Simulation summary

| Formula | Space group | System | Method | Calculated band gap Eg [eV] | experimental value |
|---|---|---|---|---|---|
| In2S3 | Cc | - | r²SCAN | 2.1 | In2S3 (β, I41/amd): band gap = 2.0 eV (direct) |
| AsLu4PSb2 | #10 | - | GGA-PBEsol | 0.0 | - |
| In2MgSe2Te2 | #5 | ε_biax = -3.6% in the (001) plane, all other strains zero | GW (G0W0@HSE06) | 2.2 | - |
| sodium molybdenum indium fluoride NaMoIn2F6 | #225 | - | HSE | 2.7 | - |
| BaO12Sn4SrTi2 | #107 | biaxially strained by -2% in the (001) plane | GGA-PBEsol | 1.1 | - |
| CH4N2O | P-421m | at 3 GPa | PBEsol+D3(BJ) | 5.4 | CH4N2O (P-421m) at ambient pressure: optical gap = 6.18 eV (optical data) |
| BaGa2B2O7 | Cmcm | - | HSE | 6.0 | - |
| Cs2CdGeO4 | I-4 | - | HSE | 4.1 | - |
| Pt-Pd-Mn compound Pt2PdMn3 | #156 | ferromagnetic order | rev-vdW-DF2 | 0.0 | - |
| C4O6 | P21/c | - | LMBJ | 5.4 | - |
| carbon bisulfide | #136 | at a pressure of 0.5 GPa | HSE06+D3 | 3.8 | - |
| magnesium scandium telluride MgSc2Te4 | #166 | - | GW (G0W0@r2SCAN) | 1.9 | - |